AgAlTe2 in I-42d, temperature: 300, mass of: Ag, mass: 63.5 | Boltzmann equation in r2SCAN, with Ag's mass set to 63.5 | share of the lattice thermal conductivity that is tunnelling between modes at 300 K by the Boltzmann equation in r2SCAN, with one element's mass changed 4.00 % | share of the heat-carrying phonons' scattering that is by four-phonon collisions at 300 K by the Boltzmann equation in r2SCAN, with one element's mass changed 27.0 % | free path beyond which half of the heat is carried at 300 K by the Boltzmann equation in r2SCAN, with one element's mass changed 59.7 nm | lattice thermal conductivity along a at 300 K by the Boltzmann equation in r2SCAN, with one element's mass changed 2.43 W/(m K) | lattice thermal conductivity along b at 300 K by the Boltzmann equation in r2SCAN, with one element's mass changed 2.43 W/(m K) | lattice thermal conductivity along c at 300 K by the Boltzmann equation in r2SCAN, with one element's mass changed 2.17 W/(m K)
delafossite CuFeO2 in R-3m | Boltzmann equation in r2SCAN+U (remark: without scattering by spins) | ratio of the best direction's lattice thermal conductivity to the worst's at 300 K by the Boltzmann equation in r2SCAN+U 1.96 | lattice thermal conductivity in its worst direction at 300 K by the Boltzmann equation in r2SCAN+U 17.81 W/(m K) | mean lattice thermal conductivity at 300 K by the Boltzmann equation in r2SCAN+U 23.49 W/(m K) | mean lattice thermal conductivity in r2SCAN+U at 300 K in grains of 50 nm 9.8 W/(m K); vs experiment: thermal conductivity 8.6 W/(m K) (301 K)
AlVO4 in P-1 | DFT-r2SCAN | shear modulus 60 GPa | Young's modulus 155 GPa
Mn2FeGe3 in Cmmm | DFT-r2SCAN | volume 14.9 Å³ per atom
CdGeO3 in C2/c, (010) surface | DFT-r2SCAN | surface energy 0.74 J/m²
InAl3Te4 in Cm | HSEsol | formation energy -0.40 eV per atom
Y3Au3Sb4 in I-43d | Boltzmann equation in r2SCAN | mean width of the phonons, as a share of their frequency, at 300 K by the Boltzmann equation in r2SCAN 1.73 %
L12 NbRu3 in Pm-3m, (221) surface | DFT-r2SCAN | surface energy 2.68 J/m²
BiNiIO6 in P-31c, temperature: 300, mass of: Bi, mass: 45.0 | Boltzmann equation in r2SCAN+U, with Bi's mass set to 45 (remark: without scattering by spins) | lattice thermal conductivity along b at 300 K by the Boltzmann equation in r2SCAN+U, with one element's mass changed 7.01 W/(m K) | lattice thermal conductivity along c at 300 K by the Boltzmann equation in r2SCAN+U, with one element's mass changed 5.27 W/(m K)
(11-23) Mg4CdTe5 surface in R3m | DFT-r2SCAN | surface energy 0.44 J/m²
ThB4O8 in C2/c | DFT-HSE06 | magnetic moment 0.00 μB per atom
In3Se4 in R-3m | DFT-r2SCAN | resistivity at 300 K of a square wire 8 nm wide in r2SCAN, with any correction for spin-orbit coupling 93.9 μΩ cm | Drude lifetime of the electrons at 300 K in r2SCAN, with any correction for spin-orbit coupling 4.5 fs | phonon-limited resistivity at 77 K by Ziman's formula in r2SCAN, with any correction for spin-orbit coupling 22.60 μΩ cm | plasma energy in r2SCAN, with any correction for spin-orbit coupling 3.31 eV | rise of the phonon-limited resistivity with temperature at 300 K in r2SCAN, with any correction for spin-orbit coupling 0.340 % per K | ratio of the highest to the lowest resistivity by direction in r2SCAN, with any correction for spin-orbit coupling 7.47
β-MgMoO4 | r2SCAN+rVV10 | calculated band gap 4.08 eV; vs experiment: band gap 4.97 eV (single crystal, optical absorption edge)
MoOF3 in P21/c, carriers: electrons | HSE06 with spin-orbit coupling where it matters, over all directions (remark: without spin-orbit coupling) | electron effective mass 8.46 electron masses
Mo3N2 in C2/m | DFT-r2SCAN | density 9.38 g/cm³ | energy above competing phases 39 meV/atom | cohesive energy 5.69 eV/atom | states at Fermi level 0.22 per eV per atom
FeB-type HfSi in Pnma, wavelength: 633, thickness: 10 | r2SCAN, for the best-conducting or the mean polarisation (remark: above a zero of ε1 at 0.40 eV that is too damped to count) | energy of the lowest plasmon for the best-conducting or the mean polarisation 19.20 eV